{"compound": "C11H10N2", "space_group": "P-1", "method": "r2SCAN+rVV10", "volume [Å³/atom]": 9.2, "lab value": "volume 9.81 Å³/atom (150 K, diffraction)"}
{"compound": "NaV2O6H", "space_group": "C2/c", "method": "r2SCAN", "volume [Å³/atom]": 14.0}